Simulation summary

- YNiAl3 [Pnma]: r2SCAN ω_max(Γ) without LO-TO splitting 392 cm-1, lowest optical phonon frequency 95 cm-1, Y vibrational wavenumber (in phase with its own images) 148 cm-1
- strontium indium phosphide (SrIn₂P₂) [P6₃/mmc]: r2SCAN ω_max(Γ) without LO-TO splitting 285 cm-1, lowest optical phonon frequency 37 cm-1, Sr vibrational wavenumber (in phase with its own images) 116 cm-1
- GeClF [P2₁/c]: r2SCAN+rVV10 ω_max(Γ) without LO-TO splitting 452 cm-1, position of the strongest Raman peak between 120 and 400 cm⁻¹ 284 cm-1, absolute Raman efficiency of the dominant line in the 120–400 cm⁻¹ window 456.2 10⁻⁹ per cm and steradian, Raman efficiency summed over all non-longitudinal modes between 120 and 400 cm⁻¹ 815.9 10⁻⁹ per cm and steradian, integrated intensity of the strongest Raman peak between 120 and 400 cm⁻¹ relative to the whole spectrum 32 %
- SrZn2As2 [P-3m1]: r2SCAN+rVV10 ω_max(Γ) without LO-TO splitting 198 cm-1
- lithiated spinel LiCoO₂: r2SCAN+rVV10 ω_max(Γ) without LO-TO splitting 625 cm-1, frequency ω of the phonon with the highest infrared intensity 553 cm-1, strength of the most intense infrared absorption line normalised to the summed strength of all lines 56 %, integrated intensity of the strongest infrared band 1301 km/mol per formula unit, volume-normalised total infrared band strength 73.91 km/mol per Å³ [experimental value: LiCoO2 (R-3m): highest zone-centre phonon 594 cm⁻¹ (powder, Raman mapping)]
- thallium lanthanum molybdenum oxide (TlLaMo₂O₈) [I4̄]: r2SCAN ω_max(Γ) without LO-TO splitting 896 cm-1, position of the strongest Raman peak between 120 and 400 cm⁻¹ 315 cm-1, absolute Raman efficiency of the dominant line in the 120–400 cm⁻¹ window 358.1 10⁻⁹ per cm and steradian, Raman efficiency summed over all non-longitudinal modes between 120 and 400 cm⁻¹ 1350.7 10⁻⁹ per cm and steradian, integrated intensity of the strongest Raman peak between 120 and 400 cm⁻¹ relative to the whole spectrum 12 %
- LiBI₄ [I4̄]: r2SCAN+rVV10 ω_max(Γ) without LO-TO splitting 506 cm-1, position of the strongest Raman peak between 120 and 400 cm⁻¹ 167 cm-1, absolute Raman efficiency of the dominant line in the 120–400 cm⁻¹ window 457.4 10⁻⁹ per cm and steradian, Raman efficiency summed over all non-longitudinal modes between 120 and 400 cm⁻¹ 473.5 10⁻⁹ per cm and steradian, integrated intensity of the strongest Raman peak between 120 and 400 cm⁻¹ relative to the whole spectrum 37 %
- AlAsO₃ [R3̄]: r2SCAN+rVV10 ω_max(Γ) without LO-TO splitting 810 cm-1, position of the strongest Raman peak between 120 and 400 cm⁻¹ 262 cm-1, absolute Raman efficiency of the dominant line in the 120–400 cm⁻¹ window 119.5 10⁻⁹ per cm and steradian, Raman efficiency summed over all non-longitudinal modes between 120 and 400 cm⁻¹ 244.5 10⁻⁹ per cm and steradian, integrated intensity of the strongest Raman peak between 120 and 400 cm⁻¹ relative to the whole spectrum 23 %
- Hg2Si2O5 [C2]: r2SCAN ω_max(Γ) without LO-TO splitting 1124 cm-1, position of the strongest Raman peak between 120 and 400 cm⁻¹ 200 cm-1, absolute Raman efficiency of the dominant line in the 120–400 cm⁻¹ window 274.8 10⁻⁹ per cm and steradian, Raman efficiency summed over all non-longitudinal modes between 120 and 400 cm⁻¹ 321.1 10⁻⁹ per cm and steradian, area fraction of the most intense Raman band in the 120–400 cm⁻¹ range among all bands above 50 cm⁻¹ (excluding longitudinal modes) 21 %
- YPd3Si2 [Imma]: r2SCAN ω_max(Γ) without LO-TO splitting 373 cm-1, lowest optical phonon frequency 21 cm-1, Y vibrational wavenumber (in phase with its own images) 118 cm-1
- SnS₈F₂ [P1]: r2SCAN ω_max(Γ) without LO-TO splitting 530 cm-1, absolute Raman efficiency of the dominant line in the 120–400 cm⁻¹ window 723.4 10⁻⁹ per cm and steradian, Raman efficiency summed over all non-longitudinal modes between 120 and 400 cm⁻¹ 3059.7 10⁻⁹ per cm and steradian, integrated intensity of the strongest Raman peak between 120 and 400 cm⁻¹ relative to the whole spectrum 10 %
- half-Heusler LiAlSi: r2SCAN ω_max(Γ) without LO-TO splitting 375 cm-1, lowest optical phonon frequency 355 cm-1, r.m.s. frequency √⟨ω²⟩ of the vibrational modes 298 cm-1
- sodium barium zirconium sulfide (Na₂BaZrS₄) [I4̄2d]: r2SCAN ω_max(Γ) without LO-TO splitting 399 cm-1, frequency ω of the phonon with the highest infrared intensity 376 cm-1, strength of the most intense infrared absorption line normalised to the summed strength of all lines 44 %, integrated intensity of the strongest infrared band 1169 km/mol per formula unit, volume-normalised total infrared band strength 12.81 km/mol per Å³
- Cs2AgAlF6 [R-3m]: r2SCAN+rVV10 ω_max(Γ) without LO-TO splitting 637 cm-1, absolute Raman efficiency of the dominant line at wavenumbers greater than 50 cm⁻¹ 3.7 10⁻⁹ per cm and steradian, Raman efficiency summed over all non-longitudinal modes above 50 cm⁻¹ 17.6 10⁻⁹ per cm and steradian, fraction of the total integrated Raman intensity in the strongest peak 21 %
- Bi₂NbO₄(AsO₄) [I4̄]: r2SCAN ω_max(Γ) without LO-TO splitting 794 cm-1, position of the strongest Raman peak between 700 and 1400 cm⁻¹ 794 cm-1, absolute Raman efficiency of the dominant line in the 700–1400 cm⁻¹ window 449.0 10⁻⁹ per cm and steradian, Raman efficiency summed over all non-longitudinal modes between 700 and 1400 cm⁻¹ 617.9 10⁻⁹ per cm and steradian, integrated intensity of the strongest Raman peak between 700 and 1400 cm⁻¹ relative to the whole spectrum 26 %
- thorianite (ThO₂): r2SCAN+rVV10 ω_max(Γ) without LO-TO splitting 456 cm-1, absolute Raman efficiency of the dominant line in the 120–400 cm⁻¹ window 0.0 10⁻⁹ per cm and steradian, Raman efficiency summed over all non-longitudinal modes between 120 and 400 cm⁻¹ 0.0 10⁻⁹ per cm and steradian [experimental value: highest zone-centre phonon 466 cm⁻¹ (by Raman spectroscopy, on a single crystal)]